Simulation summary

1. TaWC2 (space group Imm2, #44): PBEsol ρ 14.97 g/cm3, avg. NN distance r_NN 2.191 angstrom, unit-cell edge length a 2.948 angstrom, unit-cell edge length b 5.706 angstrom, lattice constant c 5.129 angstrom, average W-site bond length (6 nearest neighbors) 2.214 angstrom
2. MgO2 (magnesium peroxide) (space group R-3m, #166): PBE ρ 3.004 g/cm3, avg. NN distance r_NN 1.699 angstrom, unit-cell edge length a 3.208 angstrom, lattice constant c 10.48 angstrom, smallest separation between any magnesium atom and another atom 2.104 angstrom; vs experiment: MgO2 (Pa-3): density = 3.3 g/cm³
3. alpha-strontium disilicide, (001)-plane biaxial strain: +2.25%: PBEsol ρ 3.414 g/cm3, avg. NN distance r_NN 2.661 angstrom, minimum first-shell coordination distance d_min of Si 2.392 angstrom, maximum first-shell Si–neighbour separation r_max 2.401 angstrom, strain along the (001) plane normal -2.440 %; vs experiment: unstrained SrSi2 (cubic, P4332): density = 3.45 g/cm³ (about 1.5 wt% Ca impurity, X-ray density)
4. SrCd2As2 (space group P-3m1): r2SCAN ρ 5.913 g/cm3, avg. NN distance r_NN 2.823 angstrom, unit-cell edge length a 4.483 angstrom, lattice constant c 7.460 angstrom, average Cd-site bond length (4 nearest neighbors) 2.759 angstrom; vs experiment: a = 4.46, c = 7.42 Å
5. ZrSiC2 (space group P4/mmm, #123): PBEsol ρ 5.339 g/cm3, avg. NN distance r_NN 2.225 angstrom, unit-cell edge length a 3.146 angstrom, lattice constant c 4.503 angstrom, average Si-site bond length (6 nearest neighbors) 2.234 angstrom
6. Sc3CdC (space group Pm-3m, #221): PBE ρ 4.514 g/cm3, avg. NN distance r_NN 2.474 angstrom, unit-cell edge length a 4.569 angstrom, average Cd-site bond length (12 nearest neighbors) 3.231 angstrom
7. zinc-blende BeSe (space group F-43m), -1% uniaxial strain along [110]: PBEsol ρ 4.343 g/cm3, avg. NN distance r_NN 2.215 angstrom, minimum first-shell coordination distance d_min of Be 2.215 angstrom, maximum first-shell Be–neighbour separation r_max 2.223 angstrom, average lateral strain 0.211 %; vs experiment: unstrained BeSe (sphalerite, F-43m): density = 4.315 g/cm³
8. ordered Mg0.8Zn0.2Se (space group C2/m, #12): PBE ρ 4.497 g/cm3, avg. NN distance r_NN 2.723 angstrom, unit-cell edge length a 12.85 angstrom, unit-cell edge length b 3.876 angstrom, lattice constant c 9.492 angstrom, lattice angle β of the conventional cell 119.4 degrees